Calculations on RbKSr2I6 (space group R3) with PBEsol yield a lattice constant a of 8.646 Å and a lattice constant c of 21.95 Å.
Calculations on AgCuSSe₂Si (space group P2₁, No. 4) with r²SCAN yield a hole mass (harmonic mean over directions) of 0.888 m_e and an energy of mixing from Cu2SiSSe2 and Ag2SiSSe2 in the Cmc21 structure of 3.924 meV/atom.
Calculations on Ge substituting for In in CuIn (space group P63/mmc) (1 in 12) with HSE06 (remark: doubtful: a reported test of magnetic order or of stability may not show what is said of it) yield a density of states within about 0.4 eV of the Fermi level of 0.284 states/eV per atom.
Calculations on RuSb₂Sr(100) (space group P4/nmm, No. 129) (t_film = 6.5 Å) with PET-OMAD-S (machine-learned potential) yield a surface energy of 0.94 J/m2.
With PBEsol, we obtain for In₆La(100) (space group P4/nbm, No. 125) (t_film = 9.8 Å) a surface energy of 0.83 J/m2.
Calculations on silver antimony sulfide (AgSbS₂) (space group P2/c, No. 13) with r²SCAN yield a hole mass (harmonic mean over directions) of 0.471 m_e.
Calculations on As₂SSc₃ (space group C2/m, No. 12) with r²SCAN+SOC yield a density of states within about 0.4 eV of the Fermi level of 0.317 states/eV per atom.
Calculations on Au₂IrMg₃(110) (space group P4/mmm, No. 123) (t_film = 13.4 Å) with v2-sregTM yield a density of states within about 0.2 eV of the Fermi level of 0.377 states/eV per atom.
In the lab, PaO2 (Fm-3m) shows a volume of 14.00 Å³/atom (diffraction). With PBEsol, we obtain for PaO2 (space group Fm-3m) a volume of 13.1 Å³/atom.
Calculations on GaNiZr₄ (space group P4/mcc, No. 124) with PBEsol yield a volume of 18.8 Å³/atom.
With r²SCAN+rVV10, we obtain for a neutral selenium-on-tellurium antisite defect in SeTeW (space group Pmmn, No. 59) (supercell size: 24 atoms, reference: pure elements) a formation energy of -0.75 eV.
Calculations on Ag₃Sc₂(110) (space group I4/mmm, No. 139) (t_film = 9.8 Å) with LDA (remark: doubtful: it includes the strain energy of another functional's geometry) yield a surface energy of 1.35 J/m2.
With vdW-DF3-opt2, we obtain for AuPdZr₄(110) (space group P4/mmm, No. 123) (t_film = 9.3 Å) a density of states within about 0.2 eV of the Fermi level of 1.261 states/eV per atom.
Calculations on niobium replacing palladium in GePdTi (space group P6̄2m, No. 189) (11.1% Nb doping) with HSE06 yield a density of states within about 0.4 eV of the Fermi level of 0.381 states/eV per atom.
Calculations on a (001)-oriented surface of calcium carbonate (CaCO₃) (space group P1̄, No. 2) (t_film = 6.2 Å) with HISS yield an ionization potential of 7.78 eV.
Calculations on B₂CRh₂Y (space group I4/mmm, No. 139) with rev-vdW-DF2 yield a density of states within about 0.2 eV of the Fermi level of 0.343 states/eV per atom.
Calculations on the neutral zirconium vacancy in Cu₄ZnZr (space group F4̄3m, No. 216) (supercell size: 24 atoms, reference: pure elements) with PBEsol yield a formation energy of 2.79 eV.
With r²SCAN, we obtain for CuLa₂Ni₄Pd₅ (space group Cmmm, No. 65) a density of states within about 0.4 eV of the Fermi level of 0.914 states/eV per atom.
With r²SCAN, we obtain for a neutral As-on-Sb antisite in Ga3As2Sb (space group P-4m2) (24-atom cell) a mean outward shift of the defect site's first shell of neighbours of -0.124 Å and a largest shift of a host atom of 0.127 Å.
With HSE06, we obtain for neutral interstitial fluorine in AlAsGa₃N₃ (space group Cm, No. 8) (supercell size: 32 atoms, reference: pure elements) (remark: doubtful: it includes the strain energy of another functional's geometry) a formation energy of -2.04 eV.
With r²SCAN, we obtain for Co₄FeMn₅(110) (space group P4/mmm, No. 123) (t_film = 4.0 Å) a magnetic moment of 3.10 μB/atom.
Calculations on a neutral As interstitial in Sc4PAsSb2 (space group P2/m) (32-atom cell, from the pure elements) with BEEF-vdW (remark: doubtful: it includes the strain energy of another functional's geometry) yield a formation energy of 2.30 eV.
Calculations on gold replacing zinc (next to 4 Se) in HgSeTeZn (space group P4̄m2, No. 115) (substitution level 1/8) with r²SCAN+D3(BJ)-ATM (remark: doubtful: the moment doesn't fit the electron count, so bands are partly filled on this k-mesh) yield a net spin moment of the cell of 0.746 μB and a largest spin moment on one atom of 0.146 μB.
Calculations on antiperovskite Sr3NSb (space group Pm-3m) with r²SCAN yield a longitudinal speed of sound in a polycrystal of 4.727 km/s, a transverse speed of sound in a polycrystal of 2.965 km/s and an elastic Debye temperature of 319.9 K.
Calculations on a sheet of AgPbI3 (space group Cmc21) (1 layer) with r²SCAN+D3(BJ) yield an electron effective mass of 0.44 m_e.
With r²SCAN, we obtain for AlAu₂Zr(101̄0) (space group P6₃/mmc, No. 194) (t_film = 3.8 Å) a surface energy of 1.80 J/m2.
With HSE06, we obtain for Al₂CuRu₃(101̄0) (space group P3̄m1, No. 164) (t_film = 7.3 Å) a density of states within about 0.2 eV of the Fermi level of 0.373 states/eV per atom.
Calculations on the (010) surface of MgV2Se4 (space group C2/m) (5.1 Å film) with rMS-RPBEl (remark: doubtful: it includes the strain energy of another functional's geometry) yield a surface energy of 0.23 J/m2.
With r²SCAN, we obtain for Ba2Sr2P2O (space group I4/mmm) a lattice constant a of 4.876 Å, a lattice constant c of 16.79 Å, a density of 4.391 g/cm³, a mean distance to the nearest neighbour of 2.812 Å and a shortest distance between two atoms of 2.438 Å.
With r²SCAN, we obtain for CS₅Y₅(100) (space group C2/m, No. 12) (t_film = 17.2 Å) a density of states within about 0.2 eV of the Fermi level of 0.243 states/eV per atom.
With r²SCAN, we obtain for the neutral cobalt vacancy in CoTi₄Zn₃ (space group P4/mmm, No. 123) (32-atom simulation cell) a mean outward shift of the defect site's first shell of neighbours of -0.049 Å and a largest shift of a host atom of 0.051 Å.
Calculations on a (001)-oriented surface of tellurium (Te) (space group Pm3̄m, No. 221) (t_film = 9.5 Å) with HSE06 (remark: doubtful: it includes the strain energy of another functional's geometry) yield a surface energy of 0.11 J/m2.